Computed values

SevenNet-l3i5 (machine-learned potential) run on Na6ZnSn2 (C2/m) finished: volume = 29.1 Å³/atom; vs measured: volume = 28.26 Å³/atom (293 K, diffraction)